Computed values

Compound	Space group	System	measured	Method	Cell volume per atom [Å³/atom]
LaZn	R-3m	-	LaZn (Pm-3m): volume = 26.37 Å³/atom (diffraction)	PBEsol	25.1
Al2PN	R3m	-	-	LDA	14.5
ε-hafnium dihydride	-	ε_biax = -0.8% in the (001) plane	unstrained HfH2 (I4/mmm): volume = 8.77 Å³/atom (diffraction)	LDA	8.2
HfWCN	P3m1	-	-	r2SCAN+D3(BJ)-ATM	11.1